Simulation summary

1. Hf3Zr3GeBi2 (P3), periodic 2/2 multilayer: DFT-r2SCAN computed band gap 0.00 eV
2. Ni3HgAlGa (Pmmm), 1 + 1 superlattice: DFT-PBEsol computed band gap 0.00 eV
3. CaFeRuNi3 (P6/mmm), 1 + 1 superlattice: DFT-r2SCAN computed band gap 0.00 eV
4. rock-salt VC: WC computed band gap 0.00 eV; vs measured: band gap 0 eV (NaCl type, a metal, no gap)
5. ordered Zr2Te0.25Se0.5S0.25 (Cm), periodic 1/1 multilayer: HSE12s computed band gap 0.00 eV
6. yttrium bismuth oxide YBiO3 (P-3m1), periodic 2/2 multilayer: DFT-HSE06 computed band gap 3.21 eV; vs measured: YBiO3 (defective fluorite-type cubic, Fm-3m): smallest direct gap 3.6 eV (film, spectroscopic ellipsometry and optical transmission)
7. Ag2SnAsP (P2/c), periodic 2/2 multilayer: OFR2 computed band gap 0.00 eV
8. LaRuIrAsSi (P4mm), periodic 2/2 multilayer: DFT-HSE06 computed band gap 0.00 eV